r2SCAN+rVV10 gives trigonal LiScTeSe (space group P3m1) a ΔE$_{f}$ of -1.55 eV per atom.

r2SCAN+rVV10 gives CeSiO4 (space group I41/amd) a ΔE$_{f}$ of -3.39 eV per atom. Experimentally, it has a formation enthalpy of -3.406 eV/atom (powder, 298 K, oxide melt solution calorimetry).